r²SCAN predicts that a (0 0 1) slab of Th2Tc2FeCoSi4 (space group Ibam) has a surface energy of 1.62 J/m2.

r²SCAN predicts that an isolated Cu impurity in Ta4Co2C (space group Fd-3m) has a heat of solution of Cu of 0.04 eV, a heat of solution of Cu at saturation of 0.04 eV, a change of volume by one atom of Cu of 1.0 Å³ and an excess of the heat at saturation over that from the element of 0.00 eV.

r²SCAN gives Ba4CuAsS3 (space group P63/mmc) a density of 4.76 g/cm³, an energy above competing phases of 10 meV/atom and a cohesive energy of 4.55 eV/atom.

r²SCAN predicts that the (101) surface of LaYO3 (space group Ibca) has a surface energy of 1.07 J/m2.

HSE06+D3 gives indium oxyhydroxide (space group Pmn21) a volume of 9.8 Å³/atom. Experimentally, it has a volume of 9.80 Å³/atom (diffraction).

PBEsol gives a (0 1 1) slab of Ti2Fe4AlSiH (space group Pmmm) (NSP calculation) a surface energy of 2.92 J/m2.

r²SCAN gives MnCoAl2 (space group R-3m) a volume of 12.4 Å³/atom.

the study of doping limits (r2SCAN+rVV10, against HSE06's band edges) gives BaNd2S4 (space group Pnma) a p-type doping limit above the valence-band top of 0.47 eV, a n-type doping limit below the conduction-band bottom of -0.82 eV and a higher doping limit of 0.47 eV.

PBEsol gives zinc orthoarsenite (space group Pbam) a bulk modulus of 50 GPa.

r²SCAN predicts that LiGdCu8Sb6F48 (space group R-3) has a formation energy of -2.32 eV/atom.

r²SCAN gives NbSn2 (space group I4/mcm) a net magnetic moment of 0.00 μB/atom.

r²SCAN gives Ac3SnS2 (space group Pmma) a density of 7.32 g/cm³, an energy above competing phases of 30 meV/atom, a cohesive energy of 5.08 eV/atom and a states at Fermi level of 0.33 per eV per atom.

r²SCAN gives CsRb5BaBi4Zr4O18 (space group P2/m) a bulk modulus of 60 GPa.

r²SCAN predicts that a (0 0 1) slab of NbV3O10 (space group P21) (remark: perhaps lowered by a distortion) has a surface energy of 0.51 J/m2.

r²SCAN predicts that Sn3GeO8 (space group C2/c) has a bulk modulus of 212 GPa.

the study of a defect (r2SCAN+rVV10, along one configuration coordinate) predicts that Sb incorporated on the Te sublattice (Sb_Te) in beryllium telluride (space group P63mc) has a room-temperature width of the acceptor's emission band of 0.31 eV and a defect's Huang-Rhys factor of 4.8.